Formula, Symmetry, experiment, Theory, Remark, Result
Au1 N1 Nb2 Ti1, P4/mmm, -, r2SCAN, -, calculated energy gap 0.00 eV
B1 Co1 Mg1 O4, Pnma, -, r2SCAN+U, -, ratio of bulk modulus to shear modulus 1.56; longitudinal acoustic velocity 9.00 km/s; transverse speed of sound 5.29 km/s; mean acoustic wave velocity 5.86 km/s; T_Debye 851 K; minimum lattice thermal conductivity 2.6 W/m·K
Co1 Ni1 V2, P4/mmm, -, r2SCAN, -, Fermi-level DOS projected onto V 3d orbitals (per eV per V atom) 1.14; Fermi-level DOS projected onto Co 3d orbitals (per eV per Co atom) 0.42; Fermi-level DOS projected onto Ni 3d orbitals (per eV per Ni atom) 0.45
Ga1 Na2 O4 Rh1, P2/m, -, r2SCAN, -, "hole effective mass along the a axis 1.2 m₀; m*_h,b 3.0 m₀; effective hole mass along the ab-plane normal 11 m₀"
Ag1 Ca1 Cl6 Sc1, P-31c, -, r2SCAN+rVV10 shifted to the HSE06 gap, -, refractive index for 589 nm light polarised normal to the c axis 1.87; refractive index along the c axis at 589 nm 1.86
Au2 Cu1 Pd1, Fm-3m, -, r2SCAN, -, average QTAIM atomic volume of Pd 14.9 Å3; average QTAIM atomic volume of Cu 11.2 Å3; average QTAIM atomic volume of Au 18.0 Å3
C9H16DyNaO9, P-1, -, r2SCAN+rVV10, 4f levels left out, calculated lowest direct bandgap 5.21 eV
MgInRhO4, P4122, -, r2SCAN, -, formation energy relative to the convex hull 9 meV/atom; cohesive energy per atom 4.81 eV per atom; D_calc 6.23 g/cm3
Ba1 O8 Sb1 V2, P-3, -, r2SCAN+U, -, site-projected magnetic moment of V 0.21 μB; site-projected magnetic moment of Sb 0.07 μB
Al5 La2 Zn12, R-3m, -, r2SCAN, -, Fermi-level DOS projected onto La 5d orbitals (per eV per La atom) 0.65; Fermi-level DOS projected onto La 4f orbitals (per eV per La atom) 0.18; Fermi-level DOS projected onto Zn 3d orbitals (per eV per Zn atom) 0.011; Fermi-level DOS projected onto Al 3p orbitals (per eV per Al atom) 0.23
Mg14 Ni1 O16 Zn1, Pmmm, -, r2SCAN+U, -, average electron effective mass 16.00 m₀
Cu1 P1 Pd2, Pnma, -, r2SCAN, -, formation energy -0.35 eV per atom
Br5 Cl2 Cs3 Ge2, I4/mmm, -, HSE06, -, calculated lowest direct bandgap 1.41 eV; calculated fundamental gap including spin–orbit effects 1.34 eV
C5H7N3OS2, P-1, -, r2SCAN+rVV10, -, formation energy relative to the convex hull 212 meV/atom; cohesive energy per atom 4.49 eV per atom; D_calc 1.71 g/cm3
Pd6Au5Zn, Cmmm, -, r2SCAN, -, Pd 4d PDOS per atom integrated over occupied states 9.5; normalized first moment of the occupied Pd 4d projected density of states about E_F -2.13 eV; Au 5d PDOS per atom integrated over occupied states 9.7; normalized first moment of the occupied Au 5d projected density of states about E_F -3.78 eV; Zn 3d PDOS per atom integrated over occupied states 10; normalized first moment of the occupied Zn 3d projected density of states about E_F -6.86 eV
C16H18N4O4, P-1, -, r2SCAN+rVV10, -, nearest-neighbour bond length d(H–O) 1.03 Å; nearest-neighbour bond length d(C–H) 1.08 Å; nearest-neighbour bond length d(C–O) 1.22 Å; NN N–N separation 1.26 Å; nearest-neighbour bond length d(C–N) 1.33 Å; NN C–C separation 1.38 Å
C1 Cu1 F1 K1 O3, Pmc21, -, r2SCAN shifted to the HSE06 gap, -, photon energy hν at the 1 per micron onset of direct absorption 3.82 eV; calculated blueshift of the absorption onset from the bandgap 0.10 eV; photon energy hν at the 10 per micron onset of direct absorption 3.94 eV; absorption coefficient at 589 nm from direct transitions 0.00 per μm; photovoltaic efficiency limit of a 0.5 μm film from direct optical transitions 0.2 %
L12 ZrRh3, -, volume 15.06 Å³/atom (diffraction), r2SCAN, -, cell volume per atom 15.2 Å3/atom
Mg3 Sc1 Sn4 Sr2, P-4m2, -, r2SCAN, -, strontium electric field gradient (V_zz) 0.56 ×10²¹ V/m²; (V_xx − V_yy)/V_zz at the Sr site 0.90; modulus of the strontium nuclear quadrupole coupling e²Qq/h 4.10 MHz; highest ν_NQR(Sr) 0.635 MHz; scandium electric field gradient (V_zz) 0.07 ×10²¹ V/m²; (V_xx − V_yy)/V_zz at the Sc site 0.00
At4 Cu1 In1, I-4, -, r2SCAN+rVV10, -, effective mass of electrons in the (001) plane 0.19 m₀; electron effective mass along c 0.25 m₀
Ag6 Ba2 Zn3, P-62m, -, r2SCAN, -, interband ε_2 averaged over 800–2500 nm 34
C7H6ClNO4S, P-1, -, r2SCAN+rVV10, -, C11 36.8 GPa; C12 16.1 GPa; C13 11.8 GPa; C22 27.3 GPa; C23 13.1 GPa; C33 19.4 GPa
ZnNiGe2O6, P21/c, -, r2SCAN+U, -, average net Bader charge per Zn atom 1.40 e; average net Bader charge per Ni atom 1.39 e; average net Bader charge per Ge atom 2.47 e; average net Bader charge per O atom -1.29 e
Ag1 Br1 F1, C2/c, -, r2SCAN, -, formation energy -0.81 eV per atom
Cl6 Cr1 K2 Mn1, I4/m, -, r2SCAN+U+rVV10 shifted to the HSE06 gap, -, refractive index for 589 nm light polarised normal to the c axis 1.77; refractive index along the c axis at 589 nm 1.75
MnRuRhAl, F-43m, -, r2SCAN, -, Al 3p PDOS per atom integrated over occupied states 2.2; normalized first moment of the occupied Al 3p projected density of states about E_F -3.64 eV
Cu1 Ir1 Mg3 Rh1 Y3, P-6, -, r2SCAN, -, plasma frequency 3.28 eV; r.m.s. Fermi speed 3.82 ×10⁵ m/s; λ × ρ_0 19.8 ×10⁻¹⁶ Ω m²; minimum plasma energy ħω_p 2.70 eV; max. plasma freq. 4.19 eV; figure of merit ρλ along the optimal transport axis 11.4 ×10⁻¹⁶ Ω m²
Au1 Ca2 Fe1 N1, P4/mmm, -, r2SCAN, -, N(E_F) 0.78 per eV per atom
Co1 Er2 Ga8, P4/mmm, -, r2SCAN, -, Fermi-level DOS projected onto Er 5d orbitals (per eV per Er atom) 0.35; Fermi-level DOS projected onto Co 3d orbitals (per eV per Co atom) 0.64; Fermi-level DOS projected onto Ga 4s orbitals (per eV per Ga atom) 0.067; Fermi-level DOS projected onto Ga 4p orbitals (per eV per Ga atom) 0.19
sodium lithium tetraborate, Fdd2, -, r2SCAN, -, calculated lowest direct bandgap 6.68 eV
In4 La1 Rh2 Sr1, Amm2, -, r2SCAN, -, bulk modulus B 70 GPa
C9H8N2O7, Fdd2, -, r2SCAN+rVV10, -, energy separation between the two highest valence bands 0.00 eV